| Compound | Space group | System | Theory | Remark | Result | expt. |
|---|---|---|---|---|---|---|
| rhombohedral K₂Sn₂O₃ | - | - | GGA-PBE | - | calculated density 3.841 g/cm3; average nearest-neighbor distance ⟨d_NN⟩ 2.345 angstrom; lattice constant a 6.141 angstrom; c 14.44 angstrom; average distance d_avg from K to the 6 nearest atoms 3.030 angstrom | density 3.98 g/cm³ (rhombohedral), a = 6.001, c = 14.327 Å (rhombohedral, X-ray diffraction) |
| ordered YSc₀.₅Ga₀.₅N₂(11-20) surface | R3m | thickness t = 6.6 Å | PET-MAD-S 1.6 (machine-learned potential) | - | surface energy γ 1.87 J m⁻² | - |
| stannous oxide | Pmn2₁ | 2D sheet, 2-layer-thick film | r2SCAN+rVV10 | - | conduction band minimum below the vacuum level 3.15 eV | SnO (P4/nmm): electron affinity 3.8 eV (printed film about 4 nm thick, UPS) |
| RuO2 | P42/mnm | P substituting for O, 1 in 16 | GGA-PBEsol | - | density of electronic states g(E) within roughly 0.4 eV on either side of the Fermi level 0.656 states/eV per atom | - |
| Rb₄GaVF₁₂ | P-3m1 | v_F⁰ center (1-fold site), 36-atom supercell | GGA-PBEsol | doubtful: the moment doesn't fit the electron count, so bands are partly filled on this k-mesh | net spin magnetic moment per cell 0.683 μ_B; highest spin moment of any atom 0.594 μ_B | - |
| stishovite (silicon dioxide) | P4₂/mnm | N_O center, on 1 of 16 sublattice sites | HSE06@PBE | - | calculated largest spacing between adjacent energy levels near the Fermi level 4.439 eV; calculated HOMO-LUMO gap 2.685 eV; net spin magnetic moment per cell 1 μ_B; highest spin moment of any atom 0.285 μ_B | undoped SiO2 (P42/mnm): optical gap 8.75 eV (single crystal, 290 K, optical absorption threshold) |
| Hf₂CoAuSn₂ | R3m | - | GGA-PBEsol | - | bulk modulus 139 GPa | - |
| breithauptite (nickel antimonide) | P6₃/mmc | Fe_Ni center, Fe doping level: 25% | GGA-PBEsol | - | density of electronic states g(E) within roughly 0.4 eV on either side of the Fermi level 0.646 states/eV per atom | - |
| Li₂ScBiS₄ | C2/m | - | MACE-MPA-0 (machine-learned potential) | - | mean atomic volume 20.0 A^3/atom | - |
| copper gallium telluride | R-3m | - | PET-OMat-S (machine-learned potential) | - | mean atomic volume 23.0 A^3/atom | - |
| In4TeSeS2 | P3m1 | - | PET-OMat-S+D3(BJ) (machine-learned potential) | - | G_Hill 15.39 GPa; Hill-averaged Young's modulus 39.31 GPa; elastic constant C11 63.56 GPa; elastic constant C12 23.84 GPa; elastic constant C13 15.24 GPa; elastic constant C33 39.34 GPa | - |
| Pd2InAs | Pmn21 | (100) surface, 7.1 Å film | PET-MAD-S 1.6 (machine-learned potential) | - | surface energy γ 1.08 J m⁻² | - |
| hafnium germanate(101) surface | I4₁/a | thickness t = 8.8 Å | GGA-PBE | - | ionisation energy 6.19 eV | - |
| TiNbAl₆ | C2/m | Hᵢ⁰ center, 24-atom supercell | GGA-PBE | - | density of electronic states g(E) within roughly 0.4 eV on either side of the Fermi level 0.256 states/eV per atom | - |
| ordered W₀.₅Mo₀.₅Al₅ | P312 | Cd_Al center (site 2 of 5), on 1 of 30 sublattice sites | r²SCAN | - | density of electronic states g(E) within roughly 0.4 eV on either side of the Fermi level 0.204 states/eV per atom | - |
| NbMoAs₂ | Imm2 | - | GGA-PBE | doubtful: it includes the strain energy of another functional's geometry | formation enthalpy -0.41 eV/atom | - |